Computed values

At the HSE06, on the structure from r2SCAN level, ZnCdSi2As4 (I-4, #82) shows an ε∞ (HSE06) of 10.50.

According to r²SCAN, Al2BeSiN4 (I-4, #82) has an incompressibility of 222 GPa.

At the HSE level, hafnium tungstate (C2/c, #15) shows a calculated Eg^dir of 4.47 eV, a calculated density of 6.37 g/cm3 and an energy relative to the most stable decomposition products of 21 meV per atom.

At the r2SCAN+U level, gallium vanadate (C2221, #20) shows a calculated density of 2.82 g/cm3 and an energy relative to the most stable decomposition products of 36 meV per atom.

At the r2SCAN+rVV10 level, In4Se3S (P63mc) shows a calculated density of 5.27 g/cm3, an energy relative to the most stable decomposition products of 8 meV per atom and a cohesion energy of 3.38 eV per atom.

At the r²SCAN level, the Th-Ni-In-Bi compound Th2Ni2InBi (R3m, #160) shows a calculated density of 10.38 g/cm3, an energy relative to the most stable decomposition products of 4 meV per atom and a cohesion energy of 4.91 eV per atom.

At the r²SCAN level, L12 MnPt3 (Pm-3m) shows a volume per atom of 15 Å^3/atom. In experiments on it, the volume is 14.80 Å³/atom (diffraction).

According to r2SCAN0, cesium rhenium oxide (Cs3ReO5) (P212121, #19) has a static k value of 7.